First-principles data

[DFT (PBEsol)] alumotantite (AlTaO4), -1.6% biaxial strain in the (010) plane: length of lattice vector a = 4.400 Å, cell length b = 11.44 Å, cell length c = 4.687 Å, D_calc = 7.652 g/cm3, nearest-neighbor distance averaged over all atoms = 1.874 Å, shortest Al–neighbor distance in the first coordination shell = 1.854 Å [observed: AlTaO4 (Pbcn): a = 4.473, b = 11.308, c = 4.775 Å (diffraction, on the paper's own axes); unstrained AlTaO4 (alumotantite, Pbcn): density 7.47 g/cm³]
[DFT (PBEsol)] monoclinic ZnSiO3 [No. 12], -1.5% uniaxial strain along [010]: length of lattice vector a = 12.27 Å, cell length b = 2.776 Å, cell length c = 5.716 Å, D_calc = 5.002 g/cm3, nearest-neighbor distance averaged over all atoms = 1.766 Å, shortest Zn–neighbor distance in the first coordination shell = 1.896 Å [observed: unstrained ZnSiO3 (amorphous): density 3.86 g/cm³ (glass)]